Simulation summary

ZnHgMg2Se4 [Pmm2, no. 25] / PBEsol (remark: doubtful) / static dielectric constant 11
PbHgS [Pmn21, no. 31] / PBEsol / volume 29 Å³/atom
cubic perovskite KTO / HLE16 / calculated smallest direct gap 2.766 eV [experimental value: smallest direct gap = 4.35 eV (single crystal, spectroscopic ellipsometry)]
AuCuBa2 [R3m, no. 160], lattice parameters set to Ba2CuZn values / r2SCAN / calculated band gap 0.0 eV
Ba2Sb [Fm-3m, no. 225] / LDA / elastic constant C44 5.67 GPa / Poisson's ratio (Hill average) 0.375 / longitudinal speed of sound in a polycrystal 2.788 km/s / transverse speed of sound in a polycrystal 1.245 km/s / elastic Debye temperature 119.2 K
In4NSb3 [P3m1, no. 156] / r2SCAN / volume 30 Å³/atom
Zn2AgI5 [P1, no. 1], under 3 GPa pressure / DSH / calculated smallest direct gap 3.854 eV
SrGeSn2O6 [Imm2, no. 44] / LDA / calculated band gap 1.3 eV
hcp Al [P63/mmc], -0.8% uniaxial strain along [0001] / HISS (remark: doubtful: the k-mesh, or the interpolation on it, may be too coarse) / density of states within about 0.2 eV of the Fermi level 0.351 states/eV per atom
dehydroxylated pyrophyllite (Al2Si4O11) [P-1, no. 2] / HSE06+D3(BJ) / calculated band gap 6.2 eV
CuGePSe [R3m, no. 160] / HSE06 / volume 20 Å³/atom
ZrNbSe4 [P2/m] / rVV10 / density of states within about 0.2 eV of the Fermi level 0.482 states/eV per atom / shear modulus (Hill average) 25.83 GPa / Young's modulus (Hill average) 63.70 GPa / Poisson's ratio (Hill average) 0.233
CuPt2Mg3 [Cmmm, no. 65] / HSE06 (remark: without LO-TO splitting) / highest zone-center phonon 315 cm-1
Sn2Pb3S2Se3 [R3m, no. 160], (11-20) plane strained biaxially by -0.5% / HSE06 / calculated smallest direct gap 0.330 eV / energy relative to the unstrained cell 0.274 meV/atom / mean in-plane stress, positive in tension -0.193 GPa
magnesium sesquicarbide [C2/m, no. 12], +3.6% [001] uniaxial strain, lateral dimensions fixed / r2SCAN / energy relative to the unstrained cell 7.289 meV/atom / uniaxial stress, positive in tension 5.850 GPa
GaScAg2SSe3 [P1, no. 1] / r2SCAN / formation energy -0.9 eV/atom
CuLiS [P-6m2, no. 187] / LDA / elastic constant C44 1.22 GPa / Poisson's ratio (Hill average) 0.420
Be2ScWS3O3 [P1] / PET-OMAD-S (machine-learned potential) (remark: without LO-TO splitting) / highest zone-center phonon 773 cm-1
Ag2V3 [Fmmm, no. 69] / PBEsol / volume 14 Å³/atom
GaMo2C MAX phase / r2SCAN / calculated band gap 0.0 eV [experimental value: band gap = 0 eV (MAX phase, a metal, no gap)]
NbZr2LaO8 [I-4, no. 82] / SevenNet-0+D3(BJ) (machine-learned potential) / formation energy -3.2 eV/atom
Ag3Zn [Pm-3m, no. 221] / PET-MAD-S 1.6 (machine-learned potential) / volume 17 Å³/atom
NaIn2GaI4 [P2/m], +0.75% uniaxial strain along [001] / rev-vdW-DF2 / energy relative to the unstrained cell 0.103 meV/atom / uniaxial stress, positive in tension 0.099 GPa
carbonyl sulfide [R3m, no. 160] / rev-vdW-DF2 / volume 21 Å³/atom
Ti2W3 [R-3m], +3% biaxial strain in the (0001) plane, other dimensions held / HSE06 / calculated band gap 0.0 eV
Li5NaO6 [Cm, no. 8] / r2SCAN / volume 9 Å³/atom
Cu2LaMgGe2 [P-3m1, no. 164] / BLYP / formation energy -0.5 eV/atom
Sn5S3Se2 [C2/m, no. 12] / r2SCAN / formation energy -0.4 eV/atom
RhMoWTa [P4mm, no. 99] / PBEsol / elastic constant C13 207.2 GPa / elastic constant C33 385.0 GPa / elastic constant C44 103.5 GPa / Drude plasma energy (mean over directions) 4.993 eV / Drude plasma energy (in the basal plane) 5.050 eV / Drude plasma energy (along c) 4.879 eV
GaAlZn3CdNa2Te8 [P1, no. 1] / optPBE-vdW / electron effective mass 0.12 m_e
AlMg3Ba2 [R-3m, no. 166] / r2SCAN / volume 32 Å³/atom [experimental value: AlMg3Ba2 (P63/mmc): volume = 29.41 Å³/atom (293 K, diffraction)]
Au2GeS3 [Cc, no. 9] / optB88-vdW / volume 23 Å³/atom